Calculated properties

According to PBE+D3(BJ), LiO8 [C2/m] ((001) in-plane biaxial strain of -1%) has a cell length a of 7.912 Å, a b-axis length of 5.922 Å, a lattice constant c of 4.224 Å, a calculated density of 2.427 g/cm^3, an average nearest-neighbour interatomic distance of 1.342 Å and a shortest bond length from O to its first coordination sphere of 1.244 Å.
At the PBE+D3(BJ) level, LiInBr4 [Cmmm] shows a conduction-band effective mass of 0.29 m_0.
According to HSE06, Na4Br3Cl [Pm-3m] (at 2 GPa) has a theoretical direct gap Eg,dir of 5.776 eV.
According to LDA, NiMoP2 [P63/mmc] (ε_[0001] = -1.2%, uniaxial) has a N(E) within ~0.2 eV of EF of 0.281 states/eV per atom, an elastic strain energy of 1.757 meV/atom and a uniaxial tensile stress (negative in compression) of -3.839 GPa.
At the PET-OMat-S (machine-learned potential) level, Ni2CuAl [P3m1] shows a lowest q = 0 optical phonon frequency ν_opt (minus sign if imaginary) of 73.59 cm-1.
At the PBEsol level, AlBN2 [P3m1] ((0001) in-plane biaxial strain of +3%) shows a volume per atom of 9 Å³/atom.
At the B3LYP level, Si2GeO6 [C2] shows a theoretical band gap Eg of 7.1 eV.
At the PBE level, a 2D form of SnGeRhVTe6 shows a highest spin magnetic moment among all atomic sites of 1.837 Bohr magnetons.
According to PBEsol, beta-Ta2N has a volume per atom of 13 Å³/atom.
At the PBE level, Ta4NiAl11 [C222] ((001) in-plane biaxial strain of +2%) shows a N(E) within ~0.4 eV of EF of 0.377 states/eV per atom.
At the PBEsol+D3(BJ) level, InN (ε_[0001] = +2.4%, uniaxial) shows a volume per atom of 15 Å³/atom. Experiment gives unstrained InN (P63mc) a volume of 15.39 Å³/atom (diffraction).
According to PBE, WMo2VS8 [P3m1] has a magnetic moment of 0.1 μB per atom.